When a neutral Ti vacancy defect (site 1 of 3) in orthorhombic CN3Ti4 (Pmmm, orthorhombic) (32-atom cell, from the pure elements) is calculated with GGA-PBEsol (remark: doubtful: it includes the strain energy of another functional's geometry), the formation energy is 5.05 eV.

When monoclinic CdHgS4Zn2 (Pm, monoclinic) is calculated with GGA-PBEsol, the incompressibility is 67 GPa.

We ran rev-vdW-DF2 on MnP-type PtSi and found that its electronic DOS in a window of about ±0.4 eV centered on the Fermi energy is 0.254 states/eV per atom.

We ran PET-OMat-S (machine-learned potential) on Sc replacing Sn in tetragonal HfO8Si2Sn (I-4m2, tetragonal) (1 in 4) and found that its substitution energy E_sub is -4.50 eV.

We ran GGA-PBEsol on monoclinic Si11Sn (Cm, monoclinic) and found that its formation energy is 0.05 eV/atom.

When tetragonal C3Ge (P-4m2, tetragonal) is calculated with GGA-PBE (remark: doubtful: the cell and its end members may not have kept one structure), the enthalpy of mixing ΔH_mix with respect to pure Fd-3m germanium and Fd-3m carbon is 847.0 meV atom⁻¹.

When monoclinic CoRu (P2/m, monoclinic) is calculated with GGA-PBE, the atomic volume is 12.3 Å3/atom.

When Sb4S3Te3 (Cm) is calculated with PET-OMat-S+D3(BJ) (machine-learned potential), the arithmetic mean of the Voigt and Reuss shear moduli is 15.16 GPa, the modulus of elasticity (Hill average) is 38.77 GPa and the Poisson's ratio from the Hill-averaged bulk and shear moduli is 0.279.

When a (001)-oriented surface of monoclinic NbO4Y (P2/c, monoclinic) (7.9 Å film) is calculated with RPBE, the ionisation energy is 6.80 eV.

When the (110) surface of ZrTiSi4 (F222) (4.3 Å film) is calculated with GGA-PBE (remark: doubtful: the cells may differ in a second way, such as a distortion that only some of them made, so their differences needn't come from the stated change), the electronic DOS in a window of about ±0.2 eV centered on the Fermi energy is 0.459 states/eV per atom.

We ran GGA-PBE on a (100)-oriented surface of tetragonal Al2NiTa (I-4m2, tetragonal) (3.7 Å film) and found that its E_vac − EF is 4.13 eV.

We ran PBE+D3(BJ) on As replacing Sb in trigonal AgI4Sb (P3m1, trigonal) (1 in 4) (remark: doubtful: the average over energy may be far from the value at the Fermi level itself, and can even change the other way) and found that its electronic DOS in a window of about ±0.4 eV centered on the Fermi energy is 0.473 states/eV per atom.

We ran r²SCAN on N replacing O (3-fold site) in orthorhombic O3SnSr (Imma, orthorhombic) (1 in 24) and found that its total spin moment per cell is 1 Bohr magnetons and its largest local magnetic moment (spin contribution) is 0.669 Bohr magnetons.

We ran GGA-PBE on a (0001)-oriented surface of rhombohedral AuInSn (R-3m, rhombohedral) (15.3 Å film) (remark: doubtful: it includes the strain energy of another functional's geometry) and found that its surface formation energy is 0.37 J/m2.

When an isolated sheet of tetragonal CuO2Sn (P4mm, tetragonal) (2 layers) is calculated with PBE+D3(BJ)+U (remark: doubtful: the k-mesh, or the interpolation on it, may be too coarse), the E_vac − EF is 5.24 eV.

We ran LDA on a (110)-oriented surface of D03 TaW3 (4.5 Å film) and found that its surface formation energy is 3.43 J/m2.

When TiNbC2 (R-3m) is calculated with PET-OMAD-S (machine-learned potential), the atomic volume is 10.5 Å3/atom.

When an isolated sheet of S2Ta is calculated with GGA-PBEsol, the unit cell dimension a is 3.295 angstrom, the mean nearest-neighbour distance is 2.459 angstrom, the thickness between the outermost atoms is 3.117 angstrom and the mean separation ⟨d⟩ between sulfur and its 3 closest neighbors is 2.459 angstrom.

We ran LDA on a neutral Si-on-Ni antisite defect in rhombohedral CoNiSi4 (R-3m, rhombohedral) (24-atom cell, from the pure elements) (remark: doubtful: it includes the strain energy of another functional's geometry) and found that its formation energy is 2.96 eV.

When an isolated sheet of alpha-HgI2 (P42/nmc, tetragonal) (3 layers) is calculated with PBE+D3(BJ), the cleavage energy is 0.24 J/m2.

When a (0001)-oriented surface of rhombohedral Fe6Ge4Li (R-3m, rhombohedral) (6.4 Å film) is calculated with GGA-PBEsol, the mean nearest-neighbour distance is 2.468 angstrom, the film thickness (nucleus to nucleus) is 5.125 angstrom and the shortest interatomic distance is 2.436 angstrom.

When cubic AsGa4P3 (P-43m, cubic) is calculated with GFN1-xTB (tight binding), the arithmetic mean of the Voigt and Reuss shear moduli is 36.07 GPa, the modulus of elasticity (Hill average) is 91.60 GPa, the alloy formation enthalpy from the F-43m parent compounds GaP and GaAs is -15.86 meV atom⁻¹, the Poisson's ratio from the Hill-averaged bulk and shear moduli is 0.270, the theoretical Vickers hardness (Hv, empirical model) is 5.447 GPa and the longitudinal wave velocity of the polycrystalline aggregate is 5.306 km s⁻¹.

We ran r²SCAN on tetragonal AlInN2 (P-4m2, tetragonal) and found that its incompressibility is 173 GPa.

When CdS (F-43m) is measured, the volume is 24.81 Å³/atom (diffraction). When cubic CdS (F-43m, cubic) is calculated with MACE-MPA-0 (machine-learned potential), the atomic volume is 26.3 Å3/atom.

Experiment gives OSn (P4/nmm) an ionisation energy of 4.65 eV (film, p-type, measured in air, photoelectron spectroscopy in air). We ran PBE+D3(BJ) on an isolated sheet of α-OSn (P4/nmm, tetragonal) (2 layers) and found that its ionisation energy is 4.52 eV.

Experiment gives bulk GeO2 (rutile, P42/mnm) a band gap of 4.68 eV (10 K, optical absorption). We ran GGA-PBE on a (110)-oriented surface of rutile GeO2 (15.6 Å film) and found that its calculated lowest direct bandgap is 1.662 eV.

When B2 TiCo (Pm-3m) is calculated with r²SCAN, the net magnetic moment μ is 0.43 μ_B/atom.

We ran SevenNet-0+D3(BJ) (machine-learned potential) on the (0001) surface of NaMo3S3 (P63/m) (8.9 Å film) and found that its surface formation energy is 1.18 J/m2.

We ran optB88-vdW on Al replacing Sn in orthorhombic AuSn (Cmcm, orthorhombic) (under -1.5% of biaxial strain in the (11-20) plane, 1 in 16) and found that its electronic DOS in a window of about ±0.4 eV centered on the Fermi energy is 0.353 states/eV per atom.

We ran PET-MAD-S 1.6 (machine-learned potential) on a (010)-oriented surface of orthorhombic GeNiPt (Pmmn, orthorhombic) (11.0 Å film) and found that its surface formation energy is 1.71 J/m2.

In the lab, Mo (Im-3m) shows a mean surface energy of 1.96 J/m² (solid at melting point). When a (110)-oriented surface of cubic Mo (Im-3m, cubic) (8.9 Å film) is calculated with spline MEAM (force field), the surface formation energy is 2.62 J/m2.

When monoclinic Au2CsLiS2 (C2/m, monoclinic) is calculated with LDA, the effective mass of electrons is 0.36 mₑ.